First-principles data

When Co2AgSn4 (R-3m) is calculated with PET-OMat-S (machine-learned potential), the ΔHf is -0.04 eV/atom.
When Al2Se3 (defect wurtzite, P63mc) is measured, the band gap is 3.1 eV (300 K). We ran PBE0 on dialuminum triselenide (C2/c) and found that its computed Eg^dir is 1.988 eV.
When InB4N2As3 (R3m) is calculated with GFN1-xTB (tight binding), the N(E) within ~0.2 eV of EF is 0.130 states/eV per atom.
Experimentally, NaUO3 (Pnma) has an ordered moment of 0.2 μB (for U, low-temperature neutron powder diffraction). We ran r2SCAN on sodium uranate(V) (Pm-3m) and found that its largest atomic spin magnetic moment is 1.072 μB.
When TiPtRu2Si4 (Pm) is calculated with PBEsol, the ΔHf is -0.66 eV/atom.
When Fr3HBr2 (P-3m1) is calculated with HSEsol (remark: without LO-TO splitting), the highest Γ-point phonon frequency is 534 1/cm.
When Ta6PtAl (Pm-3) is calculated with r2SCAN, the bulk modulus B0 is 216 GPa.
We ran PBEsol on In4Al2N3As3 (P3m1) and found that its ΔHf is -0.08 eV/atom.
We ran PBEsol on V8Re (I4/mmm) and found that its second-order elastic constant C33 is 359.1 GPa, its second-order elastic constant C44 is 47.99 GPa, its Poisson's ratio (Hill) is 0.368, its longitudinal wave velocity of the polycrystalline aggregate is 6.013 km s⁻¹, its transverse acoustic velocity vT in polycrystalline form is 2.744 km s⁻¹ and its θD from the mean sound velocity is 390.9 K.
When Mg2Hf2Nb (I4/mmm) is calculated with PET-OMat-S (machine-learned potential) (remark: doubtful: it relaxed to a cell whose proportions differ from the given one's by over 8%; without LO-TO splitting), the highest Γ-point phonon frequency is 244 1/cm.
When elemental sulfur (P-1) is calculated with PBEsol+D3, the directional harmonic mean hole mass ⟨1/mh*⟩⁻¹ is 2.570 m0.
When Y5Se7 (C2/m) is calculated with r2SCAN+D3(BJ), the computed energy band gap is 0.00 eV.
When unstrained Nb2O5 (orthorhombic, Pbam) is measured, the band gap is 3.5 eV. We ran vdW-DF2 on R-diniobium pentoxide ((010)-plane biaxial strain: -2%) and found that its computed Eg^dir is 2.889 eV.
When W4Cr9 (R-3m) is calculated with MACE-MPA-0 (machine-learned potential), the second-order elastic constant C44 is 78.48 GPa, the Poisson's ratio (Hill) is 0.309, the longitudinal wave velocity of the polycrystalline aggregate is 5.146 km s⁻¹, the transverse acoustic velocity vT in polycrystalline form is 2.703 km s⁻¹ and the θD from the mean sound velocity is 381.1 K.
When unstrained Si3N4 (γ, spinel, Fd-3m) is measured, the band gap is 5.05 eV (direct). We ran r2SCAN on willemite-II trisilicon tetranitride ((001)-plane biaxial strain: +0.5%) and found that its computed Eg^dir is 4.884 eV.
We ran MS-B86bl on Zr4PbCdC2 (P-6m2) and found that its volume is 18.5 Å^3/atom.